First-principles data

formula  symmetry  system  observed  functional  remark  result
As$_{4}$S$_{4}$TeSe  Imm2, No. 44  uniaxial strain ∥ [100]: +3%, transverse dimensions constant  -  PET-MAD-S 1.6+D3(BJ) (machine-learned potential)  -  strain energy 4.926 meV atom⁻¹; uniaxial stress (+ tensile, − compressive) 1.778 GPa
SnSe  -  two-dimensional (2D) nanosheet  -  DFT (PBE)  -  IP 4.57 eV
Ni$_{3}$Pd  Fm-3m, No. 225  -  -  MACE-MPA-0 (machine-learned potential)  -  formation enthalpy 0.12 eV per atom
A15 Mo$_{3}$Pt  Pm-3n, No. 223  uniaxial strain ε = -0.8% along [111]  -  DFT (PBEsol)  -  mean density of states in a window of roughly ±0.2 eV centred on E$_{F}$ 1.006 states/eV per atom; strain energy 0.429 meV atom⁻¹; uniaxial stress (+ tensile, − compressive) -1.187 GPa
PbLi2Sn  Fm-3m  -  -  DFT (PBE)  -  mean atomic volume 21.6 Å³/atom
MgZnCl$_{4}$  P-4m2, No. 115  -  -  rev-vdW-DF2  -  calculated band gap 3.98 eV
Pb$_{4}$Sn$_{2}$Ta$_{2}$O$_{13}$  Imm2, No. 44  -  -  HSE06@PBE  -  calculated minimum direct band gap 3.097 eV
TaVO$_{5}$  I4mm, No. 107  fixed TaNbO$_{5}$ cell  -  DFT (PBE)  -  average nearest-neighbor distance ⟨d$_{NN}$⟩ 1.878 Å; ⟨d⟩ from the V site to its 5 NNs 1.870 Å
cubic BaTiO$_{3}$  -  -  band gap 3.41 eV (thermal gap from high-temperature equilibrium conductivity (above 600 C), conductivity minimum vs PO2)  PBEsol0  -  calculated band gap 3.84 eV
Sn$_{2}$GeSiO$_{8}$  C2, No. 5  -  -  HSE06@PBE  -  calculated band gap 4.42 eV
TiW  Cmmm, No. 65  uniaxial strain ε = -1.5% along [010]  -  DFT (PBE)  -  mean atomic volume 16.1 Å³/atom
SrPb$_{2}$TeO$_{6}$  Fm-3m, No. 225  -  -  DFT (PBEsol)  -  calculated band gap 2.17 eV
Zr2AlC MAX phase  P63/mmc  -3% biaxial strain in the (0001) plane  -  DFT (PBEsol)  -  mean atomic volume 16.3 Å³/atom
rutile GeO$_{2}$  P4$_{2}$/mnm, No. 136  uniaxial strain ε = +1.5% along [110]  unstrained GeO2 (rutile-type, P42/mnm): highest zone-centre phonon 873 cm⁻¹ (300 K, micro-Raman spectroscopy)  DFT (PBE)  without LO-TO splitting  highest phonon wavenumber at q = 0 (without LO–TO splitting) 773 cm-1
Ga$_{3}$PAs$_{2}$  Cm, No. 8  -  -  GFN1-xTB (tight binding)  -  relative energy vs. Imm2 ordering 0.867 meV atom⁻¹
SnCSi$_{6}$  P-42m, No. 111  biaxially strained by -0.5% in the (001) plane  -  GFN1-xTB (tight binding)  -  strain energy 0.417 meV atom⁻¹; mean in-plane stress (negative in compression) -0.655 GPa
Nb$_{2}$W$_{2}$S$_{3}$Se$_{5}$  P3m1, No. 156  -  -  SevenNet-l3i5 (machine-learned potential)  doubtful: it includes the strain energy of another functional's geometry  formation enthalpy -0.74 eV per atom
SbTaCl$_{8}$  Cmmm, No. 65  -  -  PBE+D3(BJ)  -  longest Ta–X distance (X = first-shell neighbor) 2.392 Å
RbTcO4  I41/a  at 3 GPa  -  DFT (PBE)  -  m$_{e}$* 2.37 m₀
SrPbTi$_{2}$O$_{6}$  Pmm2, No. 25  +4.5% shear deformation between [001] and [100]  unstrained SrPbTi2O6 (alloy, P4mm): static permittivity 813 (298 K, dielectric measurement at 100 Hz)  DFT (PBEsol)  -  static relative permittivity 102.5
CoAg  P3m1, No. 156  spin polarization neglected  -  DFT (LDA)  -  mean density of states in a window of roughly ±0.2 eV centred on E$_{F}$ 1.879 states/eV per atom; average v$_{F}$ 1.636 10⁵ m/s
alpha-Tl  -  -  C13 29.9 GPa (α-Tl, hcp), C33 52.8 GPa (single crystal, 300 K, ultrasonic pulse-echo), C44 7.2 GPa (hexagonal, single crystal, 298 K), Poisson's ratio 0.45 (α-Tl, hcp)  DFT (PBEsol)  -  elastic stiffness constant C$_{13}$ 29.41 GPa; elastic stiffness constant C$_{33}$ 64.44 GPa; elastic stiffness constant C$_{44}$ 9.87 GPa; ν (Hill average) 0.419
lonsdaleite Si  -  biaxially strained by +3% in the (0001) plane  unstrained Si (4-layer polytype, P63/mmc): band gap 1.2 eV (optical transmission)  GW (G0W0@LDA)  -  calculated band gap 0.93 eV
Sc6Se2Te7  C2/m  -  -  rSCAN  doubtful  m$_{e}$* 0.54 m₀